zinc-blende CdSe in F-43m, +1% uniaxial strain along [110], other dimensions held by MACE-MPA-0 (machine-learned potential) -> strain energy 0.562 meV atom⁻¹, tension-positive uniaxial stress 0.585 GPa
CdS (cadmium sulphide) in P6₃mc, at a pressure of 1 GPa by Stillinger-Weber (force field) -> mean atomic volume 24.4 Å³/atom [lab value: CdS (F-43m) at ambient pressure: volume 24.81 Å³/atom (diffraction)]